DFT-PBEsol gives the (010) surface of FeBi2F8 (space group C2/m) (11.0 Å film) an ionization potential of 4.0 eV. rVV10 gives WMoS2Se2 (space group Pmn21) a calculated widest gap near the Fermi level of 0.849 eV and a calculated gap between filled and empty levels of 0.849 eV. Experimentally, WMoS2Se2 (alloy, P63/mmc) has an optical gap of 1.74 eV (nanostructure, UV-Vis absorbance). DFT-PBEsol gives Y2BiPS2 (space group P-4m2) a volume of 21 Å³ per atom. DFT-PBEsol gives the (11-20) surface of AuCu2InSn4 (space group P-3m1) (10.8 Å film) a work function of 4.4 eV. DFT (LDA) gives scandium-site tin (Sn(Sc)) in scandium(III) fluoride (ScF3) (space group Pm-3m) (1 in 8) a net spin moment of the cell of 0.926 μB and a largest spin moment on one atom of 0.812 μB. DFT-PBEsol predicts that tantalum-site tellurium (Te(Ta)) (site 2 of 2) in SrTa4O11 (space group P6322) (1 in 8) has a calculated widest gap near the Fermi level of 1.231 eV and a calculated gap between filled and empty levels of 0.000 eV. DFT-r2SCAN gives the (10-10) face of Ti3MoAl2 (space group P-3m1) (15.4 Å film) a work function of 4.0 eV. HSE06+D3(BJ) gives TaSn2S3TeSe2 (space group Cm) a calculated band gap of 0.0 eV.